crystal; symmetry; case; lab value; functional; remark; K0 [GPa]
W2AlN; P6_3/mmc; -; -; PET-OMAD-S (machine-learned potential); -; 248
GaSb; -; ε_biax = +2% in the (110) plane; unstrained GaSb (F-43m): bulk modulus 56.4 GPa (at 298 K, from ultrasonic wave velocities); GGA-PBEsol; -; 45
LaLuO3; P-6m2; -; -; GGA-PBEsol; -; 110
TiMoC; P3m1; -; -; PET-OMat-S (machine-learned potential); doubtful: the cell is unstable against strain in DFT; 210
Ti2HfC3; I4/mmm; -; -; GGA-PBEsol; -; 254
K2Pt; Fm-3m; -; -; GGA-PBEsol; -; 17
Rb4I3Cl; Pm-3m; -; -; GGA-PBEsol; -; 12
Si2As2O; Cmc2_1; -; -; PET-OMAD-S (machine-learned potential); -; 32
Ba3MgS4; Pm-3m; -; -; PET-OMAD-S (machine-learned potential); -; 48
MgAgAs-type LuNiSb; -; -; -; GGA-PBEsol; -; 107
InBN2; P-4m2; -; -; PET-OMAD-S (machine-learned potential); -; 214
ZrSiC2; P3m1; -; -; GGA-PBEsol; -; 165
B3N2P; I-4m2; -; -; MACE-MPA-0+D3(BJ) (machine-learned potential); doubtful: it relaxed to a cell whose proportions differ from the given one's by over 8%; 236
β-CoAl; -; -; bulk modulus 162 GPa; GGA-PBEsol; -; 194
ordered Sc0.5In0.5N; P4/mmm; -; -; GGA-PBEsol; -; 194
AlB2-type HfB2; P6/mmm; -; bulk modulus 222 GPa; GGA-PBEsol; -; 266
AuSb2; Pa-3; at 4 GPa; -; GGA-PBEsol; -; 108
cubic BaCl2; -; -; BaCl2 (Pnma): bulk modulus 47.2 GPa; PET-OMAD-S (machine-learned potential); -; 32
NaCl-type NaBr; -; at a pressure of 4 GPa; NaBr (Fm-3m) at ambient pressure: bulk modulus 20.6 GPa; PET-OMAD-S (machine-learned potential); -; 38